Simulation summary

ζ′-Au5Sn, -3% uniaxial strain along [1-100]; DFT-LDA; density of states within about 0.2 eV of the Fermi level 0.248 states/eV per atom; energy relative to the unstrained cell 5.664 meV/atom; uniaxial stress, positive in tension -3.937 GPa
trigonal scandium vanadium bromide ScVBr6 [P-31m]; r2SCAN meta-GGA; density of states within about 0.2 eV of the Fermi level 0.671 states/eV per atom; spin polarisation near the Fermi level 100 %; largest spin moment on one atom 1.821 μB
PtWS2Te2 [P3m1]; rev-vdW-DF2; density of states within about 0.2 eV of the Fermi level 0.510 states/eV per atom
face-centered cubic Ni, +0.8% uniaxial strain along [001]; SCAN; density of states within about 0.2 eV of the Fermi level 1.183 states/eV per atom; mean Fermi velocity 3.633 10⁵ m/s; spin polarisation near the Fermi level -76.23 %; largest spin moment on one atom 0.763 μB; energy relative to the unstrained cell 0.194 meV/atom; uniaxial stress, positive in tension 1.325 GPa [lab value: unstrained Ni (Fm-3m): ordered moment = 0.62 μB (for Ni, neutron scattering)]
hexagonal molybdenum gallium carbide Mo2GaC [P63/mmc], on the lattice of Nb2GaC; DFT (PBE); density of states within about 0.2 eV of the Fermi level 0.672 states/eV per atom
trigonal GeSi4C [P3m1], +2% biaxial strain in the (0001) plane; vdW-DF-cx; density of states within about 0.2 eV of the Fermi level 0.110 states/eV per atom
niobium telluride NbTe2, 2D form; rSCAN; density of states within about 0.2 eV of the Fermi level 0.962 states/eV per atom
monoclinic PbSi3C [C2/m]; r2SCAN meta-GGA (remark: doubtful); density of states within about 0.2 eV of the Fermi level 0.197 states/eV per atom
orthorhombic lead strontium copper oxide PbSrCuO3 [Imm2]; DFT (PBE); density of states within about 0.2 eV of the Fermi level 0.120 states/eV per atom
W2IrPt [Pmm2]; optB88-vdW; density of states within about 0.2 eV of the Fermi level 0.510 states/eV per atom; mean Fermi velocity 5.222 10⁵ m/s
monoclinic platinum palladium nickel silicide Pt2PdNiSi4 [Pm], at 16 GPa; r2SCAN meta-GGA; density of states within about 0.2 eV of the Fermi level 0.236 states/eV per atom
orthorhombic intermetallic MoAg [Cmmm]; r2SCAN meta-GGA; density of states within about 0.2 eV of the Fermi level 0.692 states/eV per atom; mean Fermi velocity 5.676 10⁵ m/s
hexagonal GeC [P63/mmc]; GFN1-xTB (tight binding); density of states within about 0.2 eV of the Fermi level 0.304 states/eV per atom; mean Fermi velocity 4.893 10⁵ m/s; energy relative to the Cm structure 1032 meV/atom
rhombohedral HfCrCN [R3m], on the lattice of HfWCN; SCAN; density of states within about 0.2 eV of the Fermi level 0.179 states/eV per atom; mean Fermi velocity 4.126 10⁵ m/s; spin polarisation near the Fermi level 46.12 %; largest spin moment on one atom 2.806 μB
monoclinic intermetallic W3Ag [P2/m]; LAK; density of states within about 0.2 eV of the Fermi level 0.597 states/eV per atom; mean Fermi velocity 3.866 10⁵ m/s
monoclinic platinum palladium ruthenium silicide Pt2Pd3RuSi3 [Pm], -0.75% uniaxial strain along [100]; vdW-DF; density of states within about 0.2 eV of the Fermi level 0.400 states/eV per atom